Compound  Symmetry  Case  Theory  Remark  Magnetic moment per atom [μB per atom]  experiment
LiFe2IO6  R3  -  PBEsol+SOC  -  0.00  -
Cr3WSb8  P422  biaxially strained by -3.6% in the (110) plane, cell otherwise fixed  optPBE-vdW  -  0.57  -
InGeCrF6  P3  ε_[11-20] = +0.75%, uniaxial  DFT (LDA)  -  0.33  -
NiSnO3 (nickel(II) stannate)  R3c  -  DFT (r2SCAN)  not the ground state  0.40  -
hexagonal MnCoGe  P63/mmc  -  TM  -  1.25  saturation moment per atom 0.9267 μB (hexagonal Ni2In-type, literature measurement)
TbY2AuZn2  P-3m1  -  hybrid DFT (HSE06)  -  1.07  -
TiAlO3  R-3  +1% biaxial strain parallel to (0001)  DFT-PBEsol  -  0.20  -
Co3Si  Pm-3m  -0.75% biaxial strain parallel to (111)  DFT-PBEsol  -  0.26  -
NiTa2O6 (nickel tantalate)  C2/m  -  DFT (r2SCAN)  -  0.22  -
MnSnF6  P-1  -  PBEsol+SOC  not the ground state  0.62  -
Sc6Co3In2Ga  Cmmm  -  DFT (r2SCAN)  -  0.24  -
Mn2Al2Ge  P-3m1  -  DFT (LDA)  -  0.75  -
YCo2Ag  P4/mmm  -  hybrid DFT (HSE06)  -  0.50  -
BaIrSiO6  P312  -  hybrid DFT (HSE06)  -  0.33  -
Heusler MnCo2Ge  -  -3% biaxial strain parallel to (001)  hybrid DFT (HSE06)  -  1.33  unstrained MnCo2Ge (Fm-3m): saturation moment per atom 1.232 μB
MgVI4  R-3m  +3.6% uniaxial strain along [11-20]  SCAN+rVV10  -  0.50  -
SrRuTeO6  P312  P = 20 GPa  r2SCAN+SOC  -  0.22  -
Ni2TaPO7  Cm  -  r2SCAN+rVV10  not the ground state  0.36  -
RhCo4  I4/m  -  HSE03  -  1.77  -
MnRu2Sn  R-3m  -  DFT-PBEsol  -  0.00  -
Mn2RhB2  Cmmm  +4.5% shear strain between [010] and [001]  r2SCAN-L  -  1.22  -
CaMn2Bi2  P-3m1  -  DFT (r2SCAN)  not the ground state  1.97  -
V6AlGe  Pm-3  -  DFT (LDA)  doubtful  0.00  -
MnIr2  Cmmm  -  DFT (LDA)  -  0.16  -
TaTiFe4  F-43m  -  AM05  -  0.80  -
TaTiNi2Ge4  P4mm  at 10 GPa  HSE12s  -  0.24  -
GdYIr3Ga  R3m  -  DFT (r2SCAN)  -  1.19  -
Zr3MnO  Pm-3m  -  AM05  -  0.54  -
Hg2MnZnS2Se2  P1  +3% biaxial strain parallel to (001)  hybrid DFT (HSE06)  -  0.00  -
MnCo2Al  Fm-3m  +1.6% biaxial strain in the (001) plane, other dimensions held  DFT (LDA)  -  1.01  unstrained MnCo2Al (L2_1 Heusler, Fm-3m): saturation moment per atom 1.01 μB
TiNbCoSi2  I-4m2  -  hybrid DFT (HSE06)  -  0.52  -
L10 iron platinum  -  -  r2SCAN-L  -  1.67  net moment 1.7 μB/atom